First-principles data

hybrid DFT (HSE06) gives Na2SiO3 (No. 36) a calculated direct band gap of 6.12 eV.
hybrid DFT (HSE06) gives spinel Sc2MgSe4 (No. 227) a calculated direct band gap of 2.03 eV. In experiments on it, the optical gap is 2.3 eV (a weak edge, below a stronger one near 2.8 eV, at 295 K, from a Tauc plot of absorption, on a powder).
hybrid DFT (HSE06) predicts that NdCsO2 (No. 194) (remark: 4f levels left out) has a calculated direct band gap of 4.27 eV.
DFT-PBEsol gives WGa3Be2La3O14 (No. 150) a calculated direct band gap of 2.13 eV.